MACE-MPA-0 (machine-learned potential) gives Cu3Au-type MnNi3 (+0.8% (001) biaxial strain) a mean atomic volume of 12 Å3/atom. As measured, unstrained MnNi3 (Pm-3m) has a volume of 11.60 Å³/atom (diffraction).
r2SCAN gives CdO3Zn2 (P3m1) a mean atomic volume of 13 Å3/atom.
MACE-MPA-0 (machine-learned potential) gives MoNi3 (P6_3/mmc) a mean atomic volume of 12 Å3/atom. When MoNi3 (Pmmn) is measured, the volume is 11.90 Å³/atom (diffraction).
SG4 predicts that K2CuI (Cmcm) has a mean atomic volume of 39 Å3/atom.
r2SCAN+SOC gives InGa3AlSb5 (R3m) (+2% biaxial strain in the (0001) plane) a mean atomic volume of 31 Å3/atom.
r2SCANh predicts that ordered Mg0.75Cd0.25Te (P-43m) has a mean atomic volume of 34 Å3/atom.
HSE06 gives chalcopyrite copper indium diselenide (I-42d) a mean atomic volume of 25 Å3/atom. Experimentally, it has a volume of 24.26 Å³/atom (diffraction).
LDA predicts that Cs2AgCl7 (I4/mmm) (+1.6% uniaxial strain along [001]) has a mean atomic volume of 27 Å3/atom.